Computed values

At the r2SCAN level, tetragonal Rh$_5$Pt in #123 shows an enthalpy of formation of -0.01 eV per atom.
According to r2SCAN, rhombohedral Ba$_2$AuAs in #166 has an average volume per atom of 37.9 A^3/atom.
At the PBEsol level, tetragonal CuGa$_3$As$_2$Se$_2$ in #115 shows an average volume per atom of 22.2 A^3/atom.
At the rVV10 level, hexagonal SnSSe in #186 shows an average volume per atom of 25.2 A^3/atom.
At the r2SCAN+D3(BJ) level, tetragonal Ba$_3$Lu$_2$S$_6$ in #139 shows an average volume per atom of 28.9 A^3/atom.
At the r2SCAN level, tetragonal Ti$_4$TaRh$_3$ in #123 shows a density of 9.197 g/cc, a mean nearest-neighbour distance of 2.693 Å, a lattice parameter a of 3.124 Å, a unit-cell parameter c of 12.60 Å and an average Rh-site bond length (12 nearest neighbors) of 2.816 Å.
According to r2SCAN, monoclinic Sc$_4$SbTe$_4$ in #12 has a lattice parameter a of 13.82 Å, a lattice constant b of 4.139 Å, a unit-cell parameter c of 10.19 Å, a density of 5.347 g/cc, a mean nearest-neighbour distance of 2.914 Å and a ∠(a, c) of the conventional cell of 120.1 degrees.
According to r2SCAN+D4, RbZn2BO3Cl2 in R32 has an electron effective mass of 0.49 mₑ.
According to r2SCAN, monoclinic Ag$_2$B$_2$SSe$_3$ in #5 has an average distance from B to its 4 nearest neighbors of 2.054 Å.
According to r2SCAN, Ru2CuAl3 in Cmmm has an electronic density of states near the Fermi level (within about 0.2 eV) of 0.301 states/eV per atom.
According to PBEsol, cubic ZrFeRhGa in #216 (at 12 GPa) has an electronic density of states near the Fermi level (within about 0.2 eV) of 0.140 states/eV per atom.
According to WC, tetragonal zirconium oxysulfide in #129 has a calculated bandgap of 0.74 eV.
At the r2SCAN+rVV10 level, tetragonal lead metatantalate (PbTa$_2$O$_6$) in #123 shows an enthalpy of formation of -2.77 eV per atom.
At the LDA level, BiSbS2Br2 in P-1 shows an average volume per atom of 25.7 A^3/atom.
According to r2SCAN+rVV10, In3GaSe3S in Cm (at 4 GPa) has a calculated minimum vertical band gap of 1.026 eV.
At the HSE03 level, hexagonal HfZr$_2$ in #191 (-1% biaxial strain in the (0001) plane) shows an average volume per atom of 22.4 A^3/atom.
According to HISS, cubic Li$_2$AuIn in #216 has a calculated bandgap of 0.00 eV.
According to PET-OMat-S+D3(BJ) (machine-learned potential), AsSBr in P-1 (at 2 GPa) has a lowest Γ-point phonon frequency excluding acoustic modes (imaginary reported as negative) of 74.65 cm-1.
According to r2SCAN, WRe3S6Te2 in P3m1 has a calculated bandgap of 0.00 eV.
According to r2SCAN+D3(BJ), tetragonal NaBaSF in #129 (+3.6% uniaxial strain along [001]) has an ε(0) of 10.4.
At the PBEsol+D3 level, wurtzite boron arsenide shows an average volume per atom of 13.4 A^3/atom. In experiments on BAs (F-43m), the volume is 13.63 Å³/atom (diffraction).
At the SCAN+rVV10 level, Ag2ZnGeTe4 in I-4 shows an average volume per atom of 29.6 A^3/atom.
According to r2SCAN, NiO in R-3m (-1% uniaxial strain along [1-100]) has a magnetic moment per atom of 0.00 Bohr magnetons per atom.
According to HSE06+D3(BJ), orthorhombic HfNAt in #59 has a calculated bandgap of 1.95 eV.
At the r2SCAN level, trigonal SrRu$_2$O$_6$ in #162 (-4.5% biaxial strain in the (0001) plane, other dimensions held) shows a calculated bandgap of 0.00 eV. As measured, unstrained SrRu2O6 (P-31m) has a band gap of 0.4 eV (single crystal, 10 K, Ru L3 RIXS).
According to HSE06, YTaO4 in Cmc21 (on the lattice of LaTaO4) has a calculated minimum vertical band gap of 5.372 eV. When unstrained YTaO4 (C2/c) is measured, the optical gap is 5.0 eV (single crystal, absorption edge from Tauc plots of polarized transmittance).
According to PBEsol+D3(BJ)-ATM, rhombohedral AuAgCl$_6$ in #148 (-1% biaxial strain in the (0001) plane) has an energy relative to the unstrained structure of 0.419 meV per atom and a direction-averaged in-plane stress σ$_{ip}$ (positive for tension) of -0.318 GPa.
At the r2SCAN level, cubic Ca$_4$Fe in #221 shows an electronic density of states near the Fermi level (within about 0.2 eV) of 0.654 states/eV per atom, a spin polarisation in the vicinity of the Fermi level of -12.93 % and a maximum local spin moment of 2.824 μ_B.
According to r2SCAN, tetragonal YScInN$_3$ in #107 (+1.6% biaxial strain in the (001) plane) has a calculated bandgap of 1.11 eV.
At the r2SCAN+D3(BJ)-ATM level, CsLaTe2 in R3m shows an average ε$_∞$ of 5.394, an isotropically averaged refractive index n(λ → ∞) of 2.322 and a Δn (n$_e$ − n$_o$) of -0.250.
At the SCAN level, tetragonal CdInAlTe$_4$ in #82 shows a calculated minimum vertical band gap of 1.444 eV.
According to PBEsol, cubic ZrMnCoGe in #216 (on the lattice of TiMnCoGe) has a maximum local spin moment of 0.000 μ_B.